ScSn2TaO6 (P4/mmm) / MACE-MPA-0 (machine-learned potential) / formation energy: -2.39 eV per atom
delafossite CuGaO2 (R-3m), +1.5% strain along [11-20], no Poisson relaxation / PBEsol / energy relative to the unstrained cell: 1.593 meV/atom / uniaxial stress, positive in tension: 3.457 GPa
BeCu2SnTe4 (I-4) / PET-MAD-S 1.6 (machine-learned potential) / bulk modulus: 50 GPa
TiNbC (P3m1), P3m1 site ordering, fraction of unlike pairs = 50% / PET-OMat-S (machine-learned potential) / volume: 13.8 Å³ per atom
Sc3GaSb4Se4Te8 (Pm) / vdW-DF2 (remark: doubtful: this method may have relaxed the cell to another structure than the given one) / volume: 33.9 Å³ per atom
PbMnWO6 (P312) / PBEsol / shear modulus (Hill average): 47.45 GPa / Young's modulus (Hill average): 124.1 GPa / elastic constant C11: 230.6 GPa / elastic constant C12: 107.2 GPa / elastic constant C13: 66.29 GPa / elastic constant C33: 112.2 GPa
TiCu4 (I4/m), +3% biaxial strain in the (001) plane / PET-OMat-S (machine-learned potential) / energy relative to the unstrained cell: 5.625 meV/atom / mean in-plane stress, positive in tension: 2.098 GPa
TaNbI6Br2 (C2) / rVV10 / volume: 34.6 Å³ per atom
Li3Dy (Fm-3m), in the unit cell of Mg3Dy / PBEsol / theoretical band gap: 0.00 eV
TiTaCo3Cu (R3m) / PBEsol / volume: 12.2 Å³ per atom
HfPd4Sn3 (R-3m) / LAK / theoretical band gap: 0.00 eV
CaAgGa3 (I-4m2) / r²SCAN / formation energy: -0.40 eV per atom
Pt2NiSi2 (P3m1) / LAK / density of states within about 0.2 eV of the Fermi level: 0.596 states/eV per atom
RuWPtAl (F-43m) / PET-OMat-S (machine-learned potential) / formation energy: -0.01 eV per atom
hcp Rb (P63/mmc) / PBEsol / density of states within about 0.2 eV of the Fermi level: 0.887 states/eV per atom / mean Fermi velocity: 6.691 10⁵ m/s / shear modulus (Hill average): 0.70 GPa / Young's modulus (Hill average): 1.95 GPa / energy relative to the bcc structure: 3.49 meV/atom / Poisson's ratio (Hill average): 0.389 [experiment: Rb (bcc, Im-3m): shear modulus = 0.91 GPa, Young's modulus = 2.35 GPa (298 K), Poisson's ratio = 0.292]
Au8In (I4/mmm) / LDA (remark: doubtful) / density of states within about 0.2 eV of the Fermi level: 0.337 states/eV per atom
SrCaCuO2F2 (Cmcm) / r²SCAN / volume: 13.4 Å³ per atom
Ir4CuZnGa2 (P4/mmm) / rMS-RPBEl / theoretical band gap: 0.00 eV
delafossite PdCoO2 (R-3m), +2% uniaxial strain along [0001], other dimensions held / r²SCAN / density of states within about 0.2 eV of the Fermi level: 0.138 states/eV per atom / energy relative to the unstrained cell: 7.225 meV/atom / uniaxial stress, positive in tension: 11.03 GPa / mean Fermi velocity: 5.509 10⁵ m/s
In3Ga3PSb5 (Pmm2) / BEEF-vdW / density of states within about 0.4 eV of the Fermi level: 0.417 states/eV per atom
WMoRuCo5 (P1) / PET-OMat-S (machine-learned potential) / bulk modulus: 245 GPa
BaCo2Si (Pmmn) / optPBE-vdW / volume: 20.4 Å³ per atom
VCd (P21/m) / r²SCAN / net magnetic moment: 0.25 μB per atom
rock-salt SnSe (Fm-3m) / rev-vdW-DF2 / bulk modulus: 51 GPa [experiment: SnSe (Pnma): bulk modulus = 31 GPa (isothermal)]
Ga3Al2N2P3 (Cm) / r²SCAN / volume: 16.1 Å³ per atom
LiNbRhTl (F-43m) / optB88-vdW / elastic constant C44: 68.71 GPa / Poisson's ratio (Hill average): 0.339 / longitudinal speed of sound in a polycrystal: 4.424 km/s / transverse speed of sound in a polycrystal: 2.185 km/s / elastic Debye temperature: 287.5 K
Ni5In2Bi (I4/mmm) / SCAN / density of states within about 0.2 eV of the Fermi level: 0.661 states/eV per atom
MnPt4Ni3 (I4/mmm) / r²SCAN (remark: doubtful) / formation energy: -0.30 eV per atom
dolomite CaMgC2O6 (R-3), -0.8% strain applied along the [11-20] axis / r²SCAN / theoretical smallest direct gap: 6.235 eV
Cs3VTe4 (I-43m) / vdW-DF3-opt2 / volume: 44.9 Å³ per atom
D019 Ti3Sn (P63/mmc) / TPSS (remark: doubtful: the average over energy may be far from the value at the Fermi level itself, and can even change the other way) / density of states within about 0.2 eV of the Fermi level: 1.101 states/eV per atom
Nb4CrMoB4 (P4/m) / LDA / formation energy: -0.68 eV per atom